Calculated properties

Mn2SiO4 in Pnma
functional: r²SCAN+rVV10
formation energy: -2.45 eV per atom
experimental value: formation enthalpy = -1730.5 kJ/mol, or -2.5622 eV/atom (298 K)

KBiSe2 in R-3m, at the r2SCAN+rVV10 geometry
functional: r²SCANh
calculated least direct gap: 2.25 eV
experimental value: KBiSe2 (alloy, Fm-3m): band gap = 0.84 eV (diffuse reflectance)

Cu2Sb in P4/nmm
functional: revPBE+D3
lattice constant a: 3.897 Å
lattice constant c: 6.037 Å
experimental value: a = 3.99, c = 6.09 Å (Cu2Sb type)

fangite (Tl3AsS4)
functional: HSE06
calculated least direct gap: 2.71 eV
experimental value: band gap = 1.8 eV

defect chalcopyrite HgGa2S4 in I-4, on the r2SCAN structure
functional: CAM-B3LYP
calculated least direct gap: 5.27 eV
experimental value: smallest direct gap = 2.84 eV (thiogallate, 300 K, optical)

thenardite (Na2SO4) in Fddd, on the r2SCAN structure
functional: PBEsol
remark: on the structure from r²SCAN
electronic permittivity: 2.28

SrFe2As2 in I4/mmm
functional: RPBE
remark: the same as without the splitting, since it is a metal in RPBE
highest phonon at Γ with LO-TO splitting: 257 cm⁻¹

KAg11V4O16 in Pbca
functional: r²SCAN+D3
volume: 13.9 Å³ per atom